HSE06@PBE predicts that a sheet of SnMgO2 (-2% biaxial strain in its plane) has an ionization energy of 5.79 eV.
DFT-PBEsol gives trigonal AlGaInAs3 (space group P3m1) a density of 4.921 g/cm³, a mean distance to the nearest neighbour of 2.486 Å, a lattice constant a of 4.094 Å, a lattice constant c of 20.29 Å and a mean distance from the As site to its 4 nearest neighbours of 2.518 Å.
DFT-PBE predicts that monoclinic InSc2Y9N12 (space group C2/m) (uniaxial strain ∥ [001]: +2%) has a lattice constant a of 5.904 Å, a lattice constant b of 10.23 Å, a lattice constant c of 11.51 Å, a density of 5.699 g/cm³, a mean distance to the nearest neighbour of 2.383 Å and a shortest distance from In to its first shell of neighbours of 2.422 Å.
PET-OMat-S (machine-learned potential) predicts that trigonal ordered Ta0.375Nb0.625C (space group P3m1) has a bulk modulus of 270 GPa.
PET-OMat-S (machine-learned potential) predicts that cubic platinum monogermanide (space group Pm-3m) has a volume of 16.3 Å³/atom. Measurements on PtGe (Pnma) find a volume of 16.08 Å³/atom (diffraction).
DFT (LDA) predicts that monoclinic NiSbTe4 (space group P2/m) (uniaxial strain ∥ [100]: +0.8%) has a volume of 26.0 Å³/atom.
PBE+D3(BJ) predicts that trigonal VMoS3Te (space group P3m1) has an energy of formation of -0.79 eV/atom.
LAK gives rhombohedral Al2LuLaO6 (space group R32) a volume of 10.7 Å³/atom.
HSE06@PBE gives tetragonal strontium dicarbide (space group I4/mmm) (under uniaxial strain of +3% in the [001] direction, other dimensions fixed) a calculated band gap of 2.94 eV.
PET-OMat-S (machine-learned potential) gives SnPbGe3SiN8 (space group Pm) (remark: without LO-TO splitting) a top optical phonon of 866 cm-1.
PBE0@PBE predicts that a two-dimensional (2D) nanosheet of Bi4OSe5 (remark: doubtful) has an electron affinity of 4.29 eV.
DFT-PBE predicts that monoclinic InSc2N3 (space group C2/m) (C2/m ordered phase, 44% dissimilar pairs) has a lattice constant a of 16.78 Å, a lattice constant b of 3.253 Å, a lattice constant c of 5.596 Å, a density of 5.672 g/cm³, a mean distance to the nearest neighbour of 2.257 Å and a β of the conventional cell of 108.9 °.
DFT-PBEsol predicts that orthorhombic Zr2PbBaO6 (space group Cmcm) has a calculated band gap of 2.92 eV.
MACE-MPA-0 (machine-learned potential) gives trigonal ordered Sr0.5Ca0.5Cd2Sb2 (space group P-3m1) (-1% (0001) biaxial strain) a volume of 30.2 Å³/atom.
DFT-PBEsol gives orthorhombic Sn3SiGe2 (space group Imm2) (-2% (001) biaxial strain) a longest distance from Si to its first shell of neighbours of 2.583 Å and a strain normal to the (001) plane of 1.867 %.
DFT-PBEsol gives rhombohedral ordered GaP0.2As0.8 (space group R3m) a lowest optical phonon at the zone centre (negative if imaginary) of 44.23 cm⁻¹.